DFT results

PBEsol predicts that a neutral Si-on-Sn antisite in GeSi3C3Sn [C2] (32-atom cell) has a calculated width of the largest electronic gap close to EF of 0.203 eV and a calculated highest occupied to lowest unoccupied eigenvalue gap of 0.203 eV. r²SCAN+rVV10 predicts that germanium at the silicon position (4-fold site) in Co3Si7 [Im-3m] (with 3.57% germanium) has a calculated width of the largest electronic gap close to EF of 0.256 eV and a calculated highest occupied to lowest unoccupied eigenvalue gap of 0.256 eV. HSE06 predicts that IrAsTe [P2_1/c] has a calculated width of the largest electronic gap close to EF of 0.750 eV and a calculated highest occupied to lowest unoccupied eigenvalue gap of 0.750 eV. HSE06 gives ilmenite-type nickel(II) titanate (remark: not the ground state) a calculated width of the largest electronic gap close to EF of 4.076 eV, a calculated highest occupied to lowest unoccupied eigenvalue gap of 4.076 eV and a maximum atom-resolved spin moment of 1.740 μB. In experiments on it, the ordered moment is 2.2 μB (trigonal, for Ni, 4.2 K). HSE06 predicts that Ti2CuO5 [C2/c] has a calculated width of the largest electronic gap close to EF of 3.474 eV, a calculated highest occupied to lowest unoccupied eigenvalue gap of 3.474 eV and a maximum atom-resolved spin moment of 0.765 μB. HSE06 gives Te substituting for S (site 2 of 3) in Pb6S5Se [P-3m1] (1 in 15) a calculated width of the largest electronic gap close to EF of 0.873 eV and a calculated highest occupied to lowest unoccupied eigenvalue gap of 0.873 eV. PBEsol+D3(BJ) gives a neutral Te vacancy (site 5 of 5) in Cd2Zn3Te5 [Cm] (30-atom cell) a calculated width of the largest electronic gap close to EF of 1.204 eV and a calculated highest occupied to lowest unoccupied eigenvalue gap of 1.204 eV. As measured, Cd0.4Zn0.6Te (alloy, zincblende, F-43m) has an optical gap of 1.7 eV (film, direct, thermally evaporated, annealed at 400 C in Ar, UV-VIS-NIR spectroscopy). HSE06 gives a neutral missing tellurium atom (site 3 of 3) in Cd2MgTe3 [P2_1] (calculated in a cell of 24 atoms) a calculated width of the largest electronic gap close to EF of 1.894 eV and a calculated highest occupied to lowest unoccupied eigenvalue gap of 1.894 eV. HSE06 gives Ag13Sc13S2O24 [P-1] (close dopant pair) a calculated width of the largest electronic gap close to EF of 3.375 eV, a calculated highest occupied to lowest unoccupied eigenvalue gap of 3.375 eV and a pair interaction energy E_int (negative values indicate attraction) of -0.248 eV. DD-r²SCANH predicts that VMgO3 [Cmcm] (remark: doubtful) has a calculated width of the largest electronic gap close to EF of 5.532 eV. HSE06 gives ordered In0.75Al0.25Sb [C2] a calculated width of the largest electronic gap close to EF of 0.719 eV and a calculated highest occupied to lowest unoccupied eigenvalue gap of 0.719 eV. r²SCAN-L gives Na2H4BO4Cl [P4/nmm] a calculated width of the largest electronic gap close to EF of 5.114 eV and a calculated highest occupied to lowest unoccupied eigenvalue gap of 5.114 eV. HISS predicts that a neutral missing iodine atom (site 1 of 3) in AgNa4I5 [R-3m] (calculated in a cell of 30 atoms) has a calculated width of the largest electronic gap close to EF of 2.840 eV, a calculated highest occupied to lowest unoccupied eigenvalue gap of 0.354 eV, a net spin magnetisation per cell of 1 μB and a maximum atom-resolved spin moment of 0.031 μB. DSH predicts that Ta substituting for Ga in GaS [R-3m] (1 in 14) has a calculated width of the largest electronic gap close to EF of 1.933 eV, a calculated highest occupied to lowest unoccupied eigenvalue gap of 1.933 eV, a net spin magnetisation per cell of 2 μB and a maximum atom-resolved spin moment of 1.258 μB. Experimentally, GaS (3-layer polytype, R-3m) has a band gap of 2.55 eV (film, room-temperature photoluminescence). HSE06 predicts that a neutral Te vacancy (site 2 of 2) in Ba4SeTe3 [Cmmm] (32-atom cell) (remark: doubtful) has a calculated width of the largest electronic gap close to EF of 1.181 eV. HSE06 predicts that Hf substituting for Lu in M-type LuTaO4 [C2/c] (1 in 4) has a calculated width of the largest electronic gap close to EF of 4.093 eV, a calculated highest occupied to lowest unoccupied eigenvalue gap of 1.137 eV and a net spin magnetisation per cell of 1 μB. HSE06 predicts that La substituting for Sr in SrSiO3 [Pm-3m] (1 in 8) has a calculated width of the largest electronic gap close to EF of 4.212 eV and a calculated highest occupied to lowest unoccupied eigenvalue gap of 0.000 eV. PBEsol gives mercury at the silver position in silver aluminium sulfide (AgAlS2) [P3m1] (1/9 substitution) a calculated width of the largest electronic gap close to EF of 0.851 eV and a calculated highest occupied to lowest unoccupied eigenvalue gap of 0.000 eV. Measurements on undoped AgAlS2 (I-42d) find a band gap of 3.19 eV (single crystal, 300 K, thermoreflectance). r2SCAN gives iron at the silicon position in orthorhombic zinc silicon nitride (1/8 substitution) a calculated width of the largest electronic gap close to EF of 1.086 eV and a calculated highest occupied to lowest unoccupied eigenvalue gap of 0.153 eV. HSE12 predicts that sodium at the potassium position (18-fold site) in PdK2O2 [Cmc2_1] (1/12 substitution) has a calculated width of the largest electronic gap close to EF of 3.838 eV and a calculated highest occupied to lowest unoccupied eigenvalue gap of 3.838 eV. DD-PBE0 predicts that CaKClBr2 [Cmcm] has a calculated width of the largest electronic gap close to EF of 7.486 eV and a calculated highest occupied to lowest unoccupied eigenvalue gap of 7.486 eV. LAK gives SrSi7P10 [P1] a calculated width of the largest electronic gap close to EF of 1.376 eV and a calculated highest occupied to lowest unoccupied eigenvalue gap of 1.376 eV. r²SCANh gives a neutral missing oxygen atom (next to 1 Ni and 2 Te) in NiTe2V2O10 [P-1] (calculated in a cell of 30 atoms) a calculated width of the largest electronic gap close to EF of 1.383 eV, a calculated highest occupied to lowest unoccupied eigenvalue gap of 1.383 eV, a net spin magnetisation per cell of 4 μB and a maximum atom-resolved spin moment of 1.687 μB. BLYP+SOC predicts that ordered Ga0.2Al0.8P0.8As0.2 [I-4] has a calculated width of the largest electronic gap close to EF of 1.779 eV and a calculated highest occupied to lowest unoccupied eigenvalue gap of 1.779 eV. LC-ωPBE predicts that potassium niobate (KNbO3) [Amm2] has a calculated width of the largest electronic gap close to EF of 9.079 eV and a calculated highest occupied to lowest unoccupied eigenvalue gap of 9.079 eV. DD-RSH-CAM predicts that copper at the magnesium position (next to 1 S and 3 Se) in ordered Mg0.4Cd0.6S0.4Se0.6 [Cm] (1/6 substitution) (remark: doubtful: a hybrid seldom loses a moment, so this one has probably kept a false state from its start) has a calculated width of the largest electronic gap close to EF of 1.302 eV, a calculated highest occupied to lowest unoccupied eigenvalue gap of 0.000 eV, a net spin magnetisation per cell of 0.000 μB and a maximum atom-resolved spin moment of 0.243 μB. r²SCAN+D3(BJ)-ATM predicts that ordered Hf0.25Zr0.5Ti0.25S2 [P-3m1] has a calculated width of the largest electronic gap close to EF of 0.682 eV and a calculated highest occupied to lowest unoccupied eigenvalue gap of 0.682 eV. HSE06 predicts that ordered Sr1.5Ca7.5BiTe8 [P1] (close dopant pair) has a calculated width of the largest electronic gap close to EF of 1.220 eV and a calculated highest occupied to lowest unoccupied eigenvalue gap of 1.220 eV. r²SCAN+SOC gives rubidium at the cesium position (18-fold site) in Bi2PdCs2 [C2/c] (1/12 substitution) a calculated width of the largest electronic gap close to EF of 0.671 eV and a calculated highest occupied to lowest unoccupied eigenvalue gap of 0.671 eV. LDA predicts that Br substituting for I in Cd2P3I [C2/c] (1 in 6) has a calculated width of the largest electronic gap close to EF of 0.952 eV and a calculated highest occupied to lowest unoccupied eigenvalue gap of 0.952 eV. In experiments on undoped Cd2P3I (C2/c), the band gap is 1.74 eV (powder). TPSSh predicts that nitrogen at the oxygen position (next to 2 Cd and 2 Sn) in Sn3Cd2MgO6 [P1] (1/12 substitution) (remark: doubtful: the moment doesn't fit the electron count, so bands are partly filled on this k-mesh) has a calculated width of the largest electronic gap close to EF of 1.432 eV, a calculated highest occupied to lowest unoccupied eigenvalue gap of 0.000 eV, a net spin magnetisation per cell of 0.750 μB and a maximum atom-resolved spin moment of 0.247 μB. GAM gives AlBiO3 [P4mm] a calculated width of the largest electronic gap close to EF of 2.128 eV and a calculated highest occupied to lowest unoccupied eigenvalue gap of 2.128 eV.